| crystal | symmetry | system | theory | remark | result | observed |
|---|---|---|---|---|---|---|
| CaMgTl2BrCl5 | P1, no. 1 | under 2 GPa pressure | DFT-LDA | - | theoretical minimum direct energy gap 3.369 eV | - |
| V6IrAu | Pm-3 | - | DFT (PBEsol) | - | bulk elastic modulus 234 GPa | - |
| La5YAu4Li2 | I4mm | - | MACE-MPA-0 (machine-learned potential) | - | formation enthalpy -0.51 eV per atom | - |
| low cristobalite (SiO2) | - | +1% isotropic strain within the (001) plane | HSE06 hybrid DFT | - | a 5.127 Å; cell length c 7.131 Å; volumetric mass density 2.129 g cm⁻³; mean NN distance 1.608 Å; shortest O–neighbor distance in the first coordination shell 1.608 Å; distance from oxygen to the furthest atom in its first coordination sphere 1.608 Å | unstrained SiO2 (cristobalite, P41212): density 2.26 g/cm³ (X-ray density, phase in fly ash sintered at 1200 C, X-ray diffraction); unstrained SiO2 (low cristobalite, P43212): a = 4.97, c = 6.93 Å |
| Ta2CrIr | P4/mmm, no. 123 | under 4 GPa pressure | r2SCAN meta-GGA | - | cell volume per atom 15.1 Å³ per atom | - |
| CaMgScWO6 | Cm, no. 8 | - | r2SCAN+D3(BJ) | - | formation enthalpy -2.97 eV per atom | - |
| AlPSe3 | C2/m | - | rVV10 | - | VRH shear modulus G 10.11 GPa; VRH Young's modulus 26.62 GPa; Voigt-Reuss-Hill Poisson ratio ν_VRH 0.316 | - |
| Hf2ZrAl | P4/mmm, no. 123 | - | SCAN+rVV10 | - | theoretical band gap E_g 0.00 eV | - |
| Nb3SnS8 | P-3m1, no. 164 | - | LDA (VWN) | doubtful: it includes the strain energy of another functional's geometry | ΔE_mix vs. P-3m1 SnS2 and P-3m1 NbS2 87.85 meV atom⁻¹ | - |
| SiGe | P-3m1 | -0.75% biaxial strain in the (0001) plane | BEEF-vdW | - | theoretical minimum direct energy gap 0.167 eV | - |
| Ga2SiTe | I-42d, no. 122 | - | HSE06 hybrid DFT | - | theoretical band gap E_g 1.46 eV | - |
| Ti3Mo2Ni | P4/mmm, no. 123 | - | DFT-LDA | - | cell volume per atom 14.2 Å³ per atom | - |
| SrCrF6 | R-3m, no. 166 | - | DFT-LDA | doubtful: it includes the strain energy of another functional's geometry | formation enthalpy -3.25 eV per atom | - |
| MoWS6 | P4cc, no. 103 | - | rVV10 | - | electron band mass 0.41 m₀ | - |
| K2BeGeCl6 | R3, no. 146 | - | PET-OMat-S (machine-learned potential) | without LO-TO splitting | maximum zone-center phonon frequency (no LO-TO splitting) 707 1/cm | - |
| TiCoMo | Imma, no. 74 | - | HSE06 hybrid DFT | - | wavenumber of the lowest-lying optical phonon at the Brillouin zone centre (negative if imaginary) 53.40 1/cm | - |
| SrBaAsCl | R3m | - | PET-OMat-S (machine-learned potential) | - | cell volume per atom 34.9 Å³ per atom | - |
| HfTiSe2Te2 | P-3m1, no. 164 | - | HSE06+D3(BJ) | - | formation enthalpy -1.09 eV per atom | - |
| ZnCdSn2P3As | P1, no. 1 | -1% isotropic strain within the (001) plane | DFT (PBEsol) | without LO-TO splitting | maximum zone-center phonon frequency (no LO-TO splitting) 339 1/cm | - |
| Zn3Ge3P3SbAs2 | Cm, no. 8 | - | r2SCAN+SOC | - | density of states N(E) averaged over approximately E_F ± 0.4 eV 0.055 states/eV per atom | - |
| BaAg2P2 | I4/mmm | on the lattice of BaCu2P2 | DFT (PBEsol) | without LO-TO splitting | maximum zone-center phonon frequency (no LO-TO splitting) 247 1/cm | - |
| Ca3In2O6 | I4/mmm, no. 139 | under 6 GPa pressure | G0W0+BSE | - | n(589 nm) with excitonic effects 2.057 | - |
| SrMgAu2Si2 | P-3m1, no. 164 | - | PET-OMAD-S (machine-learned potential) | - | bulk elastic modulus 76 GPa | - |
| B2 RhGa | - | - | MACE-MPA-0 (machine-learned potential) | - | cell volume per atom 14.0 Å³ per atom | volume 13.55 Å³/atom (diffraction) |
| SrAuBi | F-43m | - | DFT (PBEsol) | - | theoretical band gap E_g 0.00 eV | - |
| Al4PAs2Sb | P-42m, no. 111 | +2.4% uniaxial deformation along [110], cell otherwise fixed | DSH | - | theoretical minimum direct energy gap 1.251 eV | - |
| TaVSn | Imma, no. 74 | - | r2SCAN meta-GGA | - | volumetric mass density 11.14 g cm⁻³; mean NN distance 2.708 Å; a 5.096 Å; lattice parameter b 5.647 Å; cell length c 7.267 Å; Sn-site bond length averaged over the 6 nearest neighbours 2.694 Å | - |
| Ti3CO8 | P1, no. 1 | - | MS-PBEl | - | directionally averaged hole effective mass (harmonic mean) 3.405 m₀ | - |
| RbBa2TaO5 | Immm, no. 71 | at the lattice parameters of RbSr2TaO5 | r2SCAN+D3(BJ)-ATM | - | average high-frequency dielectric constant 4.001; n_avg (long-wavelength limit, mean over directions) 2.000 | - |
| Ba3SrCu4Sb4 | C2/m, no. 12 | - | HISS | - | cell volume per atom 28.6 Å³ per atom | - |
| KLuTe2 | R-3m | - | LDA (VWN) | - | theoretical band gap E_g 1.22 eV | - |
| K3InP2 | Ibam, no. 72 | - | DFT (PBEsol) | - | wavenumber of the lowest-lying optical phonon at the Brillouin zone centre (negative if imaginary) 52.87 1/cm | - |